DFT results

- CuSbS2 in Cc: HSE06 computed band gap 1.6 eV; vs experimental value: CuSbS2 (Pnma): band gap 1.5 eV
- Sr3Al3Si2 in Cmcm: r2SCAN computed band gap 0.0 eV
- Sr2NiPd3Sb4 in P-4m2: HSE06 computed band gap 0.0 eV
- MnNbTe3Tl in P21/m: HSE06 computed band gap 0.0 eV
- GeLaN2 in C2/c: r2SCAN computed band gap 1.7 eV
- Pt6RhSc in P4/mmm: r2SCAN computed band gap 0.0 eV
- MgO10P2Ti2 in P21/c: HSE06 computed band gap 5.1 eV; vs experimental value: band gap 3.37 eV (powder, diffuse reflectance)
- AuDyGe in P63mc: r2SCAN (remark: 4f levels left out) computed band gap 0.0 eV
- Na2CrPuS4 in P2/m: HSE06 computed band gap 0.8 eV
- As2FeO8Sc in I-4m2: HSE06 computed band gap 3.9 eV
- FLiP in P-3m1: HSE06 computed band gap 2.7 eV
- chalcopyrite CdSb2Si: HSE06 computed band gap 0.9 eV